Calculated properties

DFT-PBEsol run on GeHfSe4 (I41/a), [100] axis strained uniaxially by +2.4% finished: V/N = 22.5 Å³ per atom
DFT-r2SCAN run on α-Pt2Si, (100)-plane biaxial strain: -1.2% finished: V/N = 15.3 Å³ per atom; vs lab value: unstrained Pt2Si (I4/mmm): volume = 15.49 Å³/atom (diffraction)